Calculations on Ti_i (q = 0) in Se4SnTi (P3m1) (24-atom supercell, elemental reference states) with PBEsol (remark: doubtful: it includes the strain energy of another functional's geometry) yield a defect formation energy of -2.11 eV.
With PBE, we obtain for H_i (q = 0) in AlGaN6Sr6 (P-6) (28-atom supercell, elemental reference states) a defect formation energy of -0.04 eV.
Calculations on Ge2SiSn3 (P3m1) with vdW-DF-cx (remark: doubtful) yield an electronic density of states near the Fermi level (within about 0.4 eV) of 0.075 states/eV per atom.
With revPBE, we obtain for hexagonal O3Y2 (P-3m1) (remark: doubtful: it includes the strain energy of another functional's geometry) a formation enthalpy of -3.37 eV per atom. As measured, O3Y2 (cubic, Ia-3) has a formation enthalpy of -455.4 kcal/mol (298 K).
With revPBE, we obtain for the (10-10) surface of HfTa2C3 (P-3m1) (5.5 Å film) (remark: doubtful: it includes the strain energy of another functional's geometry) a surface energy of 3.74 J m-2.
With r²SCAN+D3(BJ), we obtain for β-GaS (P6_3/mmc) a calculated band gap of 1.91 eV. As measured, it has a band gap of 2.55 eV (derivative of transmittance and reflectance spectra).
With PBE, we obtain for a two-dimensional (2D) nanosheet of Pt2Se3Te (remark: doubtful) an electron affinity χ of 5.02 eV.
Calculations on a (10-10)-oriented surface of Cd3Hg3S3Se2Te (P31m) (slab thickness = 6.4 Å) with PBE yield a valence band maximum below the vacuum level of 5.66 eV.
Calculations on a (100)-oriented surface of ClOPSb2 (P4/nmm) (slab thickness = 3.9 Å) with PBE (remark: doubtful: it includes the strain energy of another functional's geometry) yield a surface energy of 0.07 J m-2.
With rVV10, we obtain for Br6Ge2Mg (P-3m1) a unit-cell edge length a of 3.987 Å and a c-axis lattice parameter of 18.96 Å.
With MACE-MPA-0 (machine-learned potential), we obtain for Al_As (q = 0) (site 1 of 2) in Al4As2InP3 (Cm) (30-atom supercell, elemental reference states) a defect formation energy of 2.64 eV.
Calculations on Nb_Ta in PbTa3 (Pm-3n) (Nb doping level: 16.7%) with PBE (remark: doubtful) yield an electronic density of states near the Fermi level (within about 0.4 eV) of 0.936 states/eV per atom.
Calculations on a two-dimensional (2D) nanosheet of CuO2Sn (P4mm) (2-layer) with LDA yield a cleaving energy of 0.24 J m-2.
With PET-OMat-S (machine-learned potential), we obtain for Ti2MoSi6 (C222) a cell volume per atom of 13.9 Å3/atom.
With PBE, we obtain for the (11-20) surface of PtNiAl3 (P3m1) (4.1 Å film) an electronic density of states near the Fermi level (within about 0.2 eV) of 0.523 states/eV per atom.
With PBE, we obtain for a (001)-oriented surface of ClK (slab thickness = 15.6 Å) a calculated band gap of 4.98 eV. In the lab, bulk ClK (Fm-3m) shows a band gap of 8.5 eV.
Calculations on a (110)-oriented surface of Fe3Sn (Fm-3m) (slab thickness = 6.3 Å) with RPBE yield an electronic density of states near the Fermi level (within about 0.2 eV) of 0.931 states/eV per atom, a spin polarisation in the vicinity of the Fermi level of -44.80 % and a largest local spin magnetic moment μ_spin of 2.508 μB.
With LDA, we obtain for a neutral Fe vacancy in FeCoNi (Imm2) (27-atom cell) a spin polarisation in the vicinity of the Fermi level of -29.57 % and a largest local spin magnetic moment μ_spin of 2.482 μB.
Calculations on a (001)-oriented surface of rutile MoO2 (slab thickness = 6.4 Å) with PBEsol (remark: doubtful: it includes the strain energy of another functional's geometry) yield a surface energy of 0.92 J m-2.
With r2SCAN, we obtain for Al4TaTi (P2/m) an electronic density of states near the Fermi level (within about 0.4 eV) of 0.385 states/eV per atom.
With GFN1-xTB (tight binding), we obtain for MoNbS4 (P-6m2) a cell volume per atom of 17.0 Å3/atom.
With RPBE, we obtain for a (111)-oriented surface of W (slab thickness = 4.6 Å) (remark: doubtful) a vacuum work function of 3.76 eV. Experiment gives it a work function of 4.35 eV (single crystal, (111) face).
Calculations on In3Al3P5As (P3m1) with PBEsol yield a calculated largest energy gap near the Fermi level of 0.838 eV and a calculated HOMO-LUMO gap of 0.838 eV.
With AM05, we obtain for Fe2Ni3Zn (P4/mmm) an electronic density of states near the Fermi level (within about 0.4 eV) of 0.712 states/eV per atom, a spin polarisation in the vicinity of the Fermi level of -31.91 % and a largest local spin magnetic moment μ_spin of 2.627 μB.